Calculated properties

| Formula | Space group | Case | lab value | Method | Remark | Result |
|---|---|---|---|---|---|---|
| SrTiSb | I4/mmm | on the lattice of SrScSb | - | DFT-HSE06 | - | DOS near E_F (about ±0.2 eV) 0.363 states/eV per atom; DOS spin polarization near E_F 97.22 %; maximum atom-resolved spin moment 1.651 μ_B |
| LaAgSeS | P3m1 | - | - | DFT-PBEsol | - | bulk modulus B 60 GPa |
| CaMgTe₂ | P4/mmm | - | - | vdW-DF3-opt2 | - | ΔH_mix relative to CaTe (Fm3̄m) and MgTe (Fm3̄m) 44.30 meV/atom |
| YFe2Al2C | P4/mmm | - | - | DFT-HSE06 | - | V/N 13.4 A^3/atom |
| Ti₃Si | Pmmn | - | - | DFT (LDA) | - | DOS near E_F (about ±0.2 eV) 0.769 states/eV per atom |
| LiIr | P6̄m2 | - | - | DFT-r2SCAN | doubtful | c-axis electron-phonon resistivity at 300 K 1862 micro-ohm cm; mean free path l_e of conduction electrons at 300 K 8.487 nm |
| Pb2Hg2Zn3Te7 | R3m | - | - | SOGGA | - | computed band-gap energy 0.52 eV |
| ZrNb₄ | C2/m | - | - | DFT-PBEsol | - | DOS near E_F (about ±0.2 eV) 1.591 states/eV per atom |
| Ca4SbCl5 | Immm | - | - | optB86b-vdW | doubtful | average electron effective mass 0.44 m_0 |
| Na2O | Fm-3m | - | - | PBE0-1/3 | - | computed band-gap energy 4.97 eV |
| Zr₄RhCu | Cmmm | - | - | MACE-MPA-0 (machine-learned potential) | - | enthalpy of formation -0.36 eV/atom |
| Ti₂MoAl₂ | C2/m | - | - | PET-MAD-S 1.6 (machine-learned potential) | - | lowest optical-branch frequency at the BZ center (negative for an imaginary mode) 158.9 cm⁻¹ |
| VPdNi₂Ge₂ | P4mm | - | - | DFT-PBEsol | - | elastic tensor component C33 292.4 GPa; elastic tensor component C44 52.92 GPa; Poisson's ratio (Hill) 0.363; polycrystalline longitudinal sound velocity 5.410 km s⁻¹; polycrystalline shear wave velocity 2.506 km s⁻¹; Debye temperature (elastic) 356.4 K |
| PtSO4 | I-4 | - | - | MACE-MPA-0 (machine-learned potential) | - | V/N 13.5 A^3/atom |
| Na3LiBe2S4 | Cm | - | - | DFT-r2SCAN | - | mean interatomic distance between sodium and its 10 nearest neighbouring atoms 2.982 Å; mean interatomic distance between lithium and its 10 nearest neighbouring atoms 2.941 Å |
| TaVB4 | P6/mmm | 1 + 1 superlattice | - | DFT-HSE06 | - | computed band-gap energy 0.00 eV |
| BeZn3S4 | P-43m | - | - | TASK | - | hole effective mass (harmonic mean over directions) 0.511 m_0 |
| zinc-blende cadmium selenide | F4̄3m | -3% biaxial strain in the (111) plane | unstrained CdSe (sphalerite, F-43m): band gap = 1.7 eV (300 K, direct) | PBE0 | - | computed lowest direct bandgap 1.826 eV |
| LaRh₂SiAs | I4mm | - | - | r2SCAN+SOC | - | V/N 18.0 A^3/atom |
| MoZr₃STe₇ | P3m1 | - | - | rVV10 | - | V/N 28.9 A^3/atom |
| MgTl₂SiTe₄ | I4̄2m | - | - | AM05 | - | bulk modulus B 22 GPa |
| NbNi₂Si₂ | I4/mmm | - | - | OFR2 | - | V/N 12.7 A^3/atom |
| Ag₂HgSnSTe₃ | Cm | at 4 GPa | - | CAM-B3LYP+SOC | - | computed lowest direct bandgap 2.709 eV |
| TlPF₄ | C2 | - | - | vdW-DF3-opt2 | - | V/N 18.2 A^3/atom |
| LaGe₂NbO₈ | I4̄ | - | - | DFT-HSE06 | - | computed lowest direct bandgap 4.397 eV; hole effective mass (harmonic mean over directions) 1.358 m_0 |
| CuAsS | P3̄m1 | - | - | HISS | - | DOS near E_F (about ±0.2 eV) 0.185 states/eV per atom |
| CaZn₃O₄ | P4̄m2 | - | - | PBEsol on HSE06 bands with spin–orbit coupling | - | direction-averaged μ_e at 300 K 175.1 cm² V⁻¹ s⁻¹; electron mobility in the ab plane at 300 K 176.9 cm² V⁻¹ s⁻¹; electron mobility parallel to c at 300 K 171.4 cm² V⁻¹ s⁻¹ |
| LaCu₃B | Pm3̄m | - | - | PET-OMAD-S (machine-learned potential) | - | bulk modulus B 107 GPa |
| Tl₂ZnF₄ | I4/mmm | - | - | DFT (LDA) | - | computed lowest direct bandgap 3.462 eV |
| ScInN₂ | R3̄m | +1.6% biaxial strain in the (0001) plane | - | DFT-r2SCAN | - | E(ε) − E(0) 8.191 meV/atom; average in-plane normal stress (+ tensile, − compressive) 6.902 GPa |
| wolframite nickel tungstate | - | +2% biaxial strain in the (001) plane, other dimensions held | unstrained NiWO4 (wolframite, monoclinic, P2/c): highest zone-centre phonon = 891 cm⁻¹ (powder, Raman) | DFT-r2SCAN | not the ground state; without LO-TO splitting | highest-frequency Γ mode without LO–TO splitting 854 cm⁻¹ |
| Mg2HgZnS4 | R3m | - | - | r2SCAN+D3(BJ) | - | computed lowest direct bandgap 1.575 eV |